{"formula": "CaNi₂O₄ (calcium nickel oxide)", "sg": "I4₁/a", "xc": "PBE", "net spin moment [μB/atom]": 0.29}
{"formula": "Co₂Ni₃Si₁₀ (cobalt nickel silicide)", "sg": "Immm", "xc": "r2SCAN", "lattice parameter a [Å]": 3.770, "b [Å]": 5.339, "c-axis lattice parameter [Å]": 18.86, "ρ [g/cm3]": 5.027, "average nearest-neighbor distance [Å]": 2.297, "average distance from Co to its 8 nearest neighbors [Å]": 2.297}
{"formula": "HfWN₂ (hafnium tungsten nitride)", "sg": "P-6m2", "xc": "r2SCAN", "density of states N(E) averaged over approximately E_F ± 0.2 eV [states/eV per atom]": 0.112}
{"formula": "Li₂TaNbO₆ (lithium tantalum niobium oxide)", "sg": "R3", "case": "W on the Nb site, site fraction 1/4", "xc": "PBE", "remark": "doubtful", "total spin moment m_s of the cell [Bohr magnetons]": 0.333, "largest single-site spin moment (m_max) [Bohr magnetons]": 0.209}
{"formula": "ZrSi₄GeN₈", "sg": "I-4", "case": "neutral vacant N site (next to 2 Si), 28-atom simulation cell", "xc": "r2SCAN", "maximum host-atom displacement [Å]": 0.321}
{"formula": "stishovite (silicon(IV) oxide)", "case": "(100) surface plane, 10.6 Å thin film", "experiment": "bulk SiO2 (P42/mnm): optical gap 8.75 eV (single crystal, 290 K, optical absorption threshold)", "xc": "PBEsol", "calculated band gap [eV]": 4.53}
{"formula": "WSnS₄ (tungsten tin sulfide)", "sg": "Imma", "xc": "r2SCAN", "ΔE_f [eV atom⁻¹]": -0.51}
{"formula": "Nb₃AsP₂", "sg": "Cm", "case": "C on the As site (site 1 of 2), 25% C doping", "xc": "PBEsol", "density of states N(E) averaged over approximately E_F ± 0.4 eV [states/eV per atom]": 0.314}
{"formula": "Ca2NI", "sg": "R-3m", "case": "neutral Ca vacancy, 28-atom cell", "xc": "HSE06@PBE", "calculated largest eigenvalue gap in the neighborhood of the Fermi level [eV]": 2.452, "calculated energy of the lowest unoccupied state relative to the highest occupied state [eV]": 0.519, "total spin moment m_s of the cell [Bohr magnetons]": 1.991, "largest single-site spin moment (m_max) [Bohr magnetons]": 0.181}
{"formula": "In2S3", "sg": "R-3c", "case": "P substituting for S, 1 in 18", "xc": "LDA", "calculated energy of the lowest unoccupied state relative to the highest occupied state [eV]": 0.000}
{"formula": "(11-20) Cd₂PI surface", "sg": "P3m1", "case": "4.3 Å thin film", "xc": "PBE", "ionization potential (IP) [eV]": 5.54}
{"formula": "PdPt₃S₄ (palladium platinum sulfide)", "sg": "Fmmm", "xc": "PBEsol", "arithmetic mean of the Voigt and Reuss shear moduli [GPa]": 30.30, "Young's modulus (Voigt–Reuss–Hill average) [GPa]": 84.77, "highest zone-center phonon frequency of the computed cell [cm-1]": 462.9, "mixing enthalpy with respect to P42/mmc PtS and P42/mmc PdS [meV per atom]": -0.601, "ν_VRH": 0.399, "polycrystalline longitudinal sound velocity [km s⁻¹]": 4.403}
{"formula": "La-Zn-Pt compound LaZnPt₄", "sg": "Cmmm", "xc": "PBE", "remark": "doubtful: it includes the strain energy of another functional's geometry", "ΔE_f [eV atom⁻¹]": -0.82}
{"formula": "HfSSe", "sg": "P3m1", "case": "sheet, 1 layer", "xc": "LDA", "remark": "doubtful", "E_vac − E_CBM [eV]": 5.37}
{"formula": "(001) bcc elemental iron surface", "case": "12.7 Å thin film", "xc": "PBE", "net spin moment [μB/atom]": 2.46}
{"formula": "ordered Mg₀.₅Zn₀.₅O", "sg": "R-3m", "experiment": "Mg0.5Zn0.5O (alloy, P63mc): band gap 4.5 eV (film)", "xc": "PBE+D3(BJ)", "calculated minimum direct energy gap [eV]": 2.711}